Crystal	Space group	Case	Theory	Computed band gap [eV]	experiment
trigonal InAl2Sb3 (11-20)	P3m1	6.7 Å slab	HSE06@PBE	0.7	-
GaAl4P4As	R3m	(11-20) surface, 7.8 Å film	AM05	1.3	-
wurtzite AlAs	-	-	HSE03	2.3	AlAs (F-43m): band gap 2.16 eV (approximate)
hexagonal TiNb3C2N2 (11-20)	P-6m2	6.1 Å slab	DFT-r2SCAN	0.0	-
monoclinic Bi3SbS3Te3	Cm	-	DFT (LDA)	0.5	-
trigonal LaYO3	P3m1	-	HSE06@PBE	5.9	-
WTaSeTe3	Pm	-	DFT-r2SCAN	0.0	-
PdPtAsI	R3m	sheet, 2 layers	PBE+D3(BJ)	0.0	-
monoclinic Ge4S2SeTe	Pm	-	rev-vdW-DF2	0.6	-
monoclinic BaSrSbVO6	Pm	-	HSEsol	0.0	-
pyrite-type PtBi2	Pa-3	-	DFT-PBE	0.0	band gap 0 eV (a metal, no gap)
tetragonal Ba4Sn2TiRuO12	I4/mmm	-	AM05	0.0	-
GaAl2P3	P3m1	(11-20) surface, 7.7 Å film	MS2	1.6	-
monoclinic Hf2TiSnS8	Pm	two-dimensional crystal, 2-layer-thick film	HSE03	1.1	-
wurtzite CdTe (10-10)	-	12.1 Å slab	HSE06@PBE	1.8	CdTe (P63mc): band gap 1.47 eV (film, UV-Vis absorption)
Sc3Al2N5	C2/m	-	DFT-HSE06	1.8	-
AlBN2	P3m1	(11-20) surface, 8.6 Å film	WC	2.7	-
orthorhombic Ta2O5	Cmmm	-	DFT-PBEsol	2.2	Ta2O5 (phase not stated): band gap 3.9 eV
VTaO4	F222	-	SCAN	0.0	-
tetragonal KMgAs	P4/nmm	-	HSE06@PBE	1.8	-
tetragonal SnF2	P4_12_12	-	HSE03	4.0	-
tetragonal Mg3ZnO4 (100)	I4/mmm	10.7 Å slab	HSE06@PBE	4.0	-
cubic Sr2ZrTiO6	Fm-3m	-	DFT-HSE06	3.9	-
BaSnS2	-	(010) film, about 12 Å thick, with Sr for the outermost Ba	DFT-PBEsol	1.7	-
monoclinic Li3Zn2SbO6 (010)	C2/m	4.6 Å slab	PBE0@PBE	4.5	-
monoclinic In3GaSe3S	Pm	two-dimensional crystal, 2-layer-thick film	PBE0@PBE	2.4	-
zinc-blende GaAs (110)	F-43m	10.0 Å slab	HSE06@PBE	1.4	bulk GaAs (F-43m): band gap 1.43 eV (bulk)
rhombohedral Li4CaMgSi2 (11-20)	R3m	6.7 Å slab	DFT-PBEsol	0.2	-
beta-Ge3N4 (0001)	-	4.6 Å slab	PBE0@PBE	2.3	-
orthorhombic BeZnO2	Pmn2_1	-	DFT-r2SCAN	3.0	-
hexagonal BiTeI	P6_3mc	two-dimensional crystal, 1L nanosheet	PBE0@PBE	2.8	bulk BiTeI (P3m1): optical gap 0.39 eV (295 K, absorption)
rock-salt LiCl	Fm-3m	(001) surface, 12.8 Å film	HSE06@PBE	7.1	bulk LiCl (NaCl structure, Fm-3m): band gap 9.4 eV